* WVO₄ [Cmmm, #65]: PBE volume 11 Å³ per atom
* MgSnO2 [P-6m2]: PBE volume 16 Å³ per atom
* ordered Hf₀.₇₅Zr₀.₂₅O₂ [Cmmm, #65]: PBEsol crystallographic density Dx 9.837 g/cm3, mean NN distance 2.174 Å, lattice parameter along the a axis 7.116 Å, unit-cell parameter b 10.06 Å, c-axis lattice parameter 3.558 Å, avg. NN distance at the Zr site (8 neighbors) 2.189 Å
* Mg₂YSbO₂ [I4/mmm, #139], pressurized to 4 GPa: PET-OMAD-S (machine-learned potential) volume 16 Å³ per atom
* GaAl2BSb4 [P3m1]: SevenNet-0 (machine-learned potential) Hill-averaged shear modulus GH 14.31 GPa, Hill-averaged Young's modulus 38.98 GPa, elastic stiffness c11 61.42 GPa, elastic stiffness c12 35.77 GPa, elastic stiffness c13 34.69 GPa, elastic stiffness c33 100.8 GPa
* Al5InN6 [P31m], -3% biaxial strain in the (0001) plane: PET-OMAD-S (machine-learned potential) volume 11 Å³ per atom
* beta-AlCo: PET-OMat-S (machine-learned potential) bulk modulus B0 176 GPa [experiment: bulk modulus = 162 GPa (CsCl type)]
* WGe₂SiO₈ [P3m1, #156]: AM05 computed electronic band gap 0.0 eV
* Pb₂TiHfO₆ [Pmm2, #25]: SevenNet-0 (machine-learned potential) lowest q = 0 optical phonon frequency ν_opt (minus sign if imaginary) -40.48 cm⁻¹
* MnS (manganese monosulfide) [R3̄m, #166], (0001) plane strained biaxially by -2.25%: PBE magnetization M 0.0 Bohr magnetons per atom
* TiBiFe₂O₆ [R3, #146]: vdW-DF-C09 computed electronic band gap 0.0 eV
* YTiO₃ [P6₃/mmc, #194]: rSCAN average DOS within approximately ±0.2 eV of the Fermi level 0.493 states/eV per atom, spin polarization P close to the Fermi level 60.10 %, largest on-site spin moment 0.462 μB [experiment: YTiO3 (Pnma): ordered moment = 0.77 μB (powder, for Ti, low temperature, neutron diffraction)]
* AgAu2Sn [F-43m]: MACE-MPA-0 (machine-learned potential) volume 20 Å³ per atom
* CuPt-ordered Ga2PAs [R3m], +2% biaxial strain in the (0001) plane: MACE-MPA-0 (machine-learned potential) (remark: without LO-TO splitting) maximum zone-center phonon frequency (no LO-TO splitting) 330 cm⁻¹
* LiCd [P6̄m2, #187]: PBE+D3(BJ) computed electronic band gap 0.0 eV
* MnZn3 [P63/mmc]: RPBE computed electronic band gap 0.0 eV
* SrYZnTaO₆ [F4̄3m, #216]: r²SCAN effective mass of electrons 0.90 mₑ
* ScGeGaTe₄, two-dimensional crystal, lattice parameters set to ScGeSbTe₄ values: PBEsol (remark: doubtful) E_vac − EF 5.3 eV
* cubic perovskite rubidium trifluorocadmate: SevenNet-0 (machine-learned potential) Hill-averaged Poisson ratio 0.320, polycrystalline longitudinal sound velocity 4.253 km s⁻¹, polycrystalline transverse sound velocity 2.189 km s⁻¹, Debye temperature from elastic constants 276.9 K [experiment: Poisson's ratio = 0.316 (cubic perovskite, 298 K, Hill average of single-crystal elastic constants, ultrasonic pulse), longitudinal speed of sound = 4.387 km/s (perovskite (cubic), 298 K, Hill average from single-crystal constants, ultrasonic pulse), transverse speed of sound = 2.274 km/s (cubic perovskite, 298 K, Hill average of single-crystal elastic constants, ultrasonic pulse), Debye temperature = 294.5 K (perovskite (cubic), 298 K, from elastic constants, from room-temperature elastic constants, Hill average)]
* HfSnS₂Se₂ [P3m1, #156], (0001) plane strained biaxially by -3%: PBE+D3(BJ) volume 23 Å³ per atom
* Au₂AgInSn₄ [P2/m, #10]: r²SCAN computed electronic band gap 0.0 eV
* Al₈AsPSb₆ [Amm2, #38], shear strain of +3.6% between the [001] and [100] directions: PBEsol (remark: doubtful) harmonic mean of the directional hole effective masses 0.337 mₑ
* Mn₃SiO₅ [C2/m, #12]: PBE+U E_form -2.4 eV per atom
* AgGaO₂ (silver gallate) [Cmmm, #65]: PBE (remark: doubtful: the gap is so narrow that the bands may be crossed or inverted) computed lowest direct bandgap 0.047 eV [experiment: AgGaO2 (Pna21): band gap = 2.19 eV (powder)]